Simulation summary

Task: estimate the DFT-HSE06 result for Sc3Pt2Au (P4/mmm).
Answer: density of states N(E) averaged over approximately EF ± 0.2 eV 0.438 states/eV per atom

In experiments on CaSiN2 (orthorhombic, Pbca), the optical gap is 4.16 eV (powder, diffuse reflection spectrum).
Task: estimate the DFT-HSE06 result for CaSiN2 (I-42d).
Answer: computed band-gap energy 5.40 eV

Q: What does MACE-MPA-0 (machine-learned potential) give for TaVCr₄Ga₂ intermetallic (I4/mmm, no. 139)?
A: The enthalpy of formation is -0.02 eV atom⁻¹.

Q: What does PET-MAD-S 1.6 (machine-learned potential) give for 2H-InAs (+2% uniaxial strain along [11-20])?
A: The lowest ω_opt(Γ) (< 0 if imaginary) is 44.30 cm⁻¹.

Q: What does DFT-r2SCAN give for SrH2PbO2BrCl (Cm) (+1% uniaxial strain along [100])?
A: The unit-cell edge length a is 11.56 Å, the cell parameter along the b axis is 4.015 Å, the lattice parameter c is 7.309 Å, the mass per unit volume is 4.891 g/cm^3, the average nearest-neighbor distance is 1.779 Å and the d_min(Sr–first shell) is 2.486 Å.

In experiments on Nb3Sb (Pm-3n) at ambient pressure, the volume is 18.24 Å³/atom (diffraction).
Task: estimate the DFT-r2SCAN result for Nb3Sb (Pm-3n) (at 4 GPa).
Answer: V/N 18.0 Å3/atom

Task: estimate the DFT-r2SCAN result for AlBP₂ (P3m1, no. 156) (-2% uniaxial strain along [11-20]).
Answer: V/N 15.7 Å3/atom

Q: What does DFT-HSE06 give for TaNbSi₃C₅ (P3m1, no. 156)?
A: The Voigt–Reuss–Hill shear modulus is 113.1 GPa, the Young's modulus E in the Hill approximation is 288.7 GPa, the stiffness matrix element C11 is 429.8 GPa, the stiffness matrix element C12 is 121.5 GPa, the stiffness matrix element C13 is 107.0 GPa and the stiffness matrix element C33 is 405.4 GPa.

Task: estimate the PBEsol+D3(BJ) result for CdPbF6 (R-3) (remark: doubtful: it includes the strain energy of another functional's geometry).
Answer: enthalpy of formation -1.87 eV atom⁻¹

Task: estimate the BEEF-vdW result for Lu₂PdAg intermetallic (P4/mmm, no. 123).
Answer: density of states N(E) averaged over approximately EF ± 0.2 eV 0.685 states/eV per atom and average Fermi velocity 5.646 10⁵ m/s

Task: estimate the DFT-r2SCAN result for InGaAlVAs₄ (Pm, no. 6).
Answer: magnetic moment 0.25 Bohr magnetons per atom

Task: estimate the AM05 result for Ba2LaRuO6 (P-1) (at 16 GPa) (remark: not the ground state).
Answer: magnetic moment 0.29 Bohr magnetons per atom

Task: estimate the r²SCAN+D3(BJ) result for Pt₃TeSe₅ (P3m1, no. 156).
Answer: lowest ω_opt(Γ) (< 0 if imaginary) 28.05 cm⁻¹

Task: estimate the MS-PBEl result for Heusler ZrNi₂Ga (Fm3̄m, no. 225).
Answer: enthalpy of formation -0.57 eV atom⁻¹

In the lab, Zr4Al3 (P6/mmm) shows a density of 5.3 g/cm³ (theoretical density) and a = 5.433, c = 5.39 Å (Z).
Q: What does DFT-r2SCAN give for Zr₄Al₃ intermetallic (P6/mmm, no. 191)?
A: The mass per unit volume is 5.363 g/cm^3, the average nearest-neighbor distance is 2.794 Å, the unit-cell edge length a is 5.442 Å, the lattice parameter c is 5.382 Å and the average first-shell bond length around the Zr site is 3.194 Å.

Q: What does TM give for CuPN₂ (I4̄2d, no. 122)?
A: The V/N is 9.5 Å3/atom.

Task: estimate the DFT-HSE06 result for TaNi₂Si₂ (tantalum nickel silicide) (I4/mmm, no. 139) (remark: without LO-TO splitting).
Answer: maximum zone-center phonon frequency (no LO-TO splitting) 564 cm⁻¹

Task: estimate the DFT-HSE06 result for NaLiAg2HfS4 (P-42m) (remark: doubtful: it includes the strain energy of another functional's geometry).
Answer: NaAg₃HfS₄–NaLi₃HfS₄ mixing energy (P4̄3m endmembers as reference) -8.000 meV/atom

Task: estimate the DFT-PBEsol result for CrPt₂Ni₂ intermetallic (C2/m, no. 12) (remark: not the ground state).
Answer: bulk modulus B 246 GPa

Task: estimate the DFT-HSE06 result for RhNiHg₂ intermetallic (P4/mmm, no. 123).
Answer: lowest ω_opt(Γ) (< 0 if imaginary) 51.48 cm⁻¹

Task: estimate the r²SCAN+rVV10 result for AlBN2 (Cm).
Answer: lowest ω_opt(Γ) (< 0 if imaginary) 249.4 cm⁻¹, lattice thermal conductivity at 300 K, averaged over x, y and z 216.6 W/(m K) and mean κ_lat of the monoisotopic crystal at T = 300 K 224.0 W/(m K)

Task: estimate the DFT-PBEsol result for Ba3Au2Cd2As4 (P-3m1) (remark: without LO-TO splitting).
Answer: maximum zone-center phonon frequency (no LO-TO splitting) 168 cm⁻¹

Q: What does DFT-HSE06 give for BaCaBi2O4I2 (Amm2) (+3% biaxial strain in the (001) plane)?
A: The computed band-gap energy is 3.71 eV.

Task: estimate the MACE-MPA-0 (machine-learned potential) result for ordered Sc₀.₅Al₀.₅N (R3̄m, no. 166) (+2% biaxial strain in the (0001) plane).
Answer: E_strain 12.93 meV/atom and mean in-plane normal stress in the tension-positive convention 9.996 GPa